| Crystal | Symmetry | Case | Functional | Remark | Result | experiment |
|---|---|---|---|---|---|---|
| ZrNiSi2 | Pmn21 | - | PBEsol | - | N(E) within ~0.2 eV of E_F 0.284 states/eV per atom | - |
| SnO2 | I-42d | neutral Sn vacancy, 24-atom cell, O-rich | PBE | - | formation energy E_f 6.5 eV | - |
| As2 Ga3 Sb1(100) slab | I-4m2, No. 119 | 4.1 Å film | PBE+D3(BJ) | - | CBM depth below vacuum 3.9 eV | - |
| Ga2 In1 N3 | P3m1, No. 156 | neutral vacancy on the gallium sublattice (site 4 of 4), 36-atom cell | PBE | - | average outward breathing displacement of the defect's nearest neighbours 0.328 Å; maximum displacement of a host atom from its unrelaxed position 0.359 Å | - |
| ordered Si0.125Ge0.875 | P3m1, No. 156 | germanium-site boron (site 5 of 7), 1 in 28 | PET-OMat-S (machine-learned potential) | - | substitution energy E_sub 1.0 eV | - |
| Si7Ge | P-43m | - | PBEsol | - | mass per unit volume 2.746 g/cm³; average nearest-neighbor distance 2.361 Å; lattice parameter a 5.460 Å; average distance between Ge and its 4 nearest neighbours 2.388 Å; average distance between Si and its 4 nearest neighbours 2.361 Å | - |
| Ge1 Mg1 O3 | C2/m, No. 12 | - | PBEsol | - | hole effective mass (harmonic mean over directions) 2.946 m0 | - |
| Hf1 Se4 Sn1 | P2/m, No. 10 | - | LDA | - | N(E) within ~0.2 eV of E_F 0.250 states/eV per atom | - |
| WMoS3Te | P3m1 | - | PBE+D3(BJ) | - | lattice parameter a 3.232 Å; lattice constant c 24.98 Å | - |
| Ba1 Ca1 Cu4 O4 | I-4m2, No. 119 | - | MACE-MPA-0+D3(BJ) (machine-learned potential) | doubtful: the cell and its end members may not have kept one structure | mixing energy relative to CaCu2O2 and BaCu2O2 in the I41/amd structure 37.83 meV per atom | - |
| zircon-type LaVO4 | - | - | PBEsol | - | enthalpy of formation -3.1 eV per atom | - |
| Hg2 Te3 Zn1(010) slab | Imm2, No. 44 | 6.7 Å film | r2SCAN | - | CBM depth below vacuum 3.9 eV | - |
| Hf2 S6 Zr1 | R-3, No. 148 | - | optB88-vdW | - | average volume per atom 22 Å³ per atom | - |
| Co1 Fe1(010) slab | Cmmm, No. 65 | 16.2 Å film | EAM (force field) | - | surface energy σ 1.8 J/m² | - |
| Au1 Cu1 | - | (110) film, about 10 Å thick, with Ni for the outermost Au | PBEsol | doubtful | thickness between the outermost atoms 7.674 Å | - |
| PdNiSi | P31m | neutral Pd-on-Si antisite (next to 3 Ni and 6 Pd), 27-atom cell | PBE | - | N(E) within ~0.4 eV of E_F 0.440 states/eV per atom | - |
| Br2 Pb1 | P63mc, No. 186 | - | LDA | - | average volume per atom 33 Å³ per atom | Br2 Pb1 (Pnma): volume = 30.34 Å³/atom (diffraction) |
| ordered Sn0.5Si2.5C | P-42m, No. 111 | - | r2SCAN | - | theoretical VBM–CBM gap 0.0 eV | - |
| monoclinic In2Ge2O7 | - | - | MACE-MPA-0 (machine-learned potential) | - | average volume per atom 13 Å³ per atom | volume = 12.54 Å³/atom (diffraction) |
| fcc Co | - | - | PBEsol | - | N(E) within ~0.4 eV of E_F 1.171 states/eV per atom; spin polarisation of the electronic states near the Fermi level -50.33 %; highest spin magnetic moment among all atomic sites 1.604 Bohr magnetons | Co (cubic close-packed (fcc), nanocrystalline, Fm-3m): ordered moment = 1.8 μB (film, 21.6 nm, for Co, 300 K, SQUID magnetometry) |
| Ba1 Ca2 O1 Pb1 | P4/mmm, No. 123 | - | MACE-MPA-0 (machine-learned potential) | doubtful: the cell and its end members may not have kept one structure | mixing energy relative to Ba3PbO and Ca3PbO in the Pm-3m structure 73.77 meV per atom | - |
| Mo1 Se1 Te3 Zr1 | Pm, No. 6 | - | rev-vdW-DF2 | - | N(E) within ~0.4 eV of E_F 0.429 states/eV per atom | - |
| Al2 B4 N3 P3 | Cm, No. 8 | - | PBEsol | - | N(E) within ~0.4 eV of E_F 0.091 states/eV per atom | - |
| O3 Sn1 Zn1(001) slab | C2/m, No. 12 | 17.4 Å film | LDA | - | average nearest-neighbor distance 1.933 Å; film thickness measured between the outermost atomic centers 16.27 Å; minimum nearest-neighbour distance 1.853 Å | - |
| Al1 As6 Ga4 In1 | Cm, No. 8 | - | r2SCAN | - | hole effective mass (harmonic mean over directions) 0.136 m0; mixing energy relative to InGa2As3 and AlGa2As3 in the Imm2 structure 3.204 meV per atom | - |
| O1 Pb1 | - | neutral vacancy on the lead sublattice in a sheet, 36-atom cell | PBE | - | total spin magnetic moment of the cell 2 Bohr magnetons; highest spin magnetic moment among all atomic sites 0.121 Bohr magnetons | - |
| Pt3 Se4 Te2 | P3m1, No. 156 | - | PET-MAD-S 1.6 (machine-learned potential) | doubtful: it includes the strain energy of another functional's geometry | enthalpy of formation -0.4 eV per atom | - |
| Cd1 Mg2 O6 Zn3 | Cm, No. 8 | magnesium-site yttrium (site 2 of 2), 1 in 6 | PBEsol | - | substitution energy E_sub -1.2 eV | - |
| Al3 In1 O8 Zn2 | Cm, No. 8 | zinc-site gold (site 2 of 2), 1 in 4 | HSE06 | - | theoretical highest occupied to lowest unoccupied eigenvalue gap 1.509 eV; total spin magnetic moment of the cell 1 Bohr magnetons; highest spin magnetic moment among all atomic sites 0.309 Bohr magnetons | - |
| ordered W0.5Mo0.5Te2 | Pmn21, No. 31 | - | optB86b-vdW | doubtful: it includes the strain energy of another functional's geometry | enthalpy of formation -0.2 eV per atom | - |
| CaMg3Se4 | Pm-3m | - | SevenNet-0 (machine-learned potential) | - | speed of sound (shear waves, polycrystal) 2.752 km/s; θ_D from elastic constants 324.3 K | - |
| B2 Fe1 Ni1(010) slab | Pmn21, No. 31 | 10.4 Å film | PBE | doubtful | surface energy σ 2.4 J/m² | - |